Computed values

With DFT-LDA, we obtain for the (112̄0) facet of rhombohedral Ti₂CN (R3̄m) (6.0 Å thick film) a mean distance to the nearest neighbour of 1.985 Å, a distance between the film's outermost nuclei of 4.503 Å and a shortest distance between two atoms of 1.955 Å.
Calculations on the (101̄1) facet of trigonal LaAl₂Pb₂ (P3̄m1) (7.3 Å thick film) with DFT (PBE) yield a work function of 3.93 eV.
Calculations on cubic AlAs with DFT (PBEsol) yield a bulk modulus of 72 GPa. In experiments on it, the bulk modulus is 77 GPa (zincblende).
Calculations on rhombohedral La₂Mg₁₇ (R3̄m) with r2SCAN meta-GGA yield a density of states within about 0.4 eV of the Fermi level of 0.421 states/eV per atom.
With r²SCAN+D3(BJ), we obtain for a 2D sheet of rhombohedral WSeTe (R3m) (2L) a cleavage energy of 0.51 J/m².
With r²SCAN+D3(BJ), we obtain for a 2D sheet of rhombohedral Bi₂Te₃ (R3̄m) (1 monolayer) an electron affinity of 4.23 eV. Experiment gives Bi2Te3 (R-3m) an electron affinity of 5.2 eV.
With HSE06+D3(BJ), we obtain for wurtzite AlN (P63mc) a calculated band gap of 5.54 eV. Experimentally, it has a band gap of 6.2 eV (2H, 300 K).
Calculations on monoclinic ordered Hf₀.₅Zr₀.₅SeTe (Pm) with PBE+D3(BJ) yield a mean spacing of the layers of 6.359 Å.
Calculations on the (110) facet of cubic ZrNF (F4̄3m) (5.5 Å thick film) with DFT (PBEsol) yield an ionization energy of 4.94 eV.
With LAK, we obtain for niobium substituting for tungsten (Nb_W) (site 2 of 2) in monoclinic ordered Mg₀.₅Zn₀.₅WO₄ (P2) (1/4 substitution) a net spin moment of the cell of 1 μB and a largest spin moment on one atom of 0.138 μB.
With HSE06 hybrid DFT, we obtain for the neutral sulfur vacancy (V_S) in trigonal ordered MoS₀.₅Te₁.₅ (P3m1) (24-atom supercell) (remark: doubtful: the moment doesn't fit the electron count, so bands are partly filled on this k-mesh) a calculated gap between filled and empty levels of 0.000 eV, a net spin moment of the cell of 0.500 μB and a largest spin moment on one atom of 0.429 μB.
Calculations on trigonal Ag₂MnSiO₄ (P3̄m1) (biaxially strained by +3% in the ordered crystal's own (0001) plane) with PBE+U yield a density of states within about 0.4 eV of the Fermi level of 0.185 states/eV per atom, a spin polarisation near the Fermi level of 59.03 % and a largest spin moment on one atom of 3.381 μB.
Calculations on cubic HoBi (Fm3̄m) with PBE+U yield a volume of 32.7 Å³ per atom. Experimentally, it has a volume of 30.20 Å³/atom (diffraction).
Calculations on the (112̄0) facet of trigonal Ti₂ZrCN₂ (P3m1) (6.2 Å thick film) with r2SCAN meta-GGA yield a density of states within about 0.2 eV of the Fermi level of 0.440 states/eV per atom.
With PET-OMat-S (machine-learned potential), we obtain for A-type Gd₂O₃ a volume of 14.5 Å³ per atom. In the lab, Gd2O3 (Ia-3) shows a volume of 15.70 Å³/atom (diffraction).
With DFT (PBE), we obtain for trigonal Hf₂TiNb₃N₆ (P3m1) a density of states within about 0.4 eV of the Fermi level of 0.326 states/eV per atom.
Calculations on trigonal LiTi₃Se₆ (P3̄m1) with PBE+D3(BJ) yield a density of states within about 0.4 eV of the Fermi level of 0.414 states/eV per atom.
Calculations on the (010) facet of monoclinic ordered Hf₀.₅Ti₀.₅O₂ (P2₁/m) (3.6 Å thick film) with SevenNet-l3i5 (machine-learned potential) yield a surface energy of 0.49 J/m².
With r2SCAN meta-GGA, we obtain for monoclinic ordered Sn₀.₃₇₅Si₀.₅Ge₀.₁₂₅ (Cm) a volume of 25.6 Å³ per atom.
With PBE+D3(BJ), we obtain for trigonal TaPtS₂Se₂ (P3̄m1) a lattice constant a of 3.511 Å and a lattice constant c of 11.04 Å.
Calculations on rhombohedral KAgCu₆O₄ (R3̄m) with DFT (PBEsol) (remark: doubtful: the cell and its end members may not have kept one structure) yield an energy of mixing from AgCu3O2 and KCu3O2 in the R-3m structure of 30.27 meV/atom.
Calculations on a sheet of MoReS4 (Pm) (1 layer) with vdW-DF-cx yield a formation energy of -0.74 eV per atom.
With r2SCAN meta-GGA, we obtain for rhombohedral Si₄CGe₃ (R3m) a lattice constant a of 3.753 Å and a lattice constant c of 36.81 Å.
With r2SCAN meta-GGA, we obtain for the (112̄0) facet of trigonal Co₂NiSi₆ (P3̄m1) (5.6 Å thick film) a density of states within about 0.2 eV of the Fermi level of 0.481 states/eV per atom.
Calculations on AlBN2 (P3m1) with DFT (PBEsol) yield a static dielectric constant of 10.3.
Calculations on a 2D sheet of monoclinic ordered Sb₂Se₀.₅Te₂.₅ (P2/m) (1 monolayer) with PBE+D3(BJ) yield an ionization energy of 4.87 eV.
With DFT (PBE), we obtain for the (001) facet of monoclinic ZnSnO₃ (C2/m) (23.0 Å thick film) an ionization energy of 7.70 eV.
With MACE-MPA-0 (machine-learned potential), we obtain for the (11-20) surface of MgSnSSe (R3m) (5.9 Å film) a surface energy of 0.31 J/m².
With HSEsol, we obtain for the (112̄0) facet of trigonal ordered Cd₀.₅Hg₀.₅Te (P3m1) (9.2 Å thick film) an electron affinity of 4.00 eV.
With DFT (PBE), we obtain for rhombohedral ordered InAl₀.₇₅Ga₀.₂₅O₃ (R3) an electron effective mass of 0.24 electron masses.
With DFT (PBE), we obtain for ZrTa2C3 (C2/m) a lattice constant a of 5.566 Å, a lattice constant b of 9.639 Å, a lattice constant c of 5.576 Å and a β of the conventional cell of 109.5 °.
With DFT-LDA, we obtain for hexagonal ordered In₀.₅Ga₀.₅Te (P6̄m2) a volume of 31.1 Å³ per atom.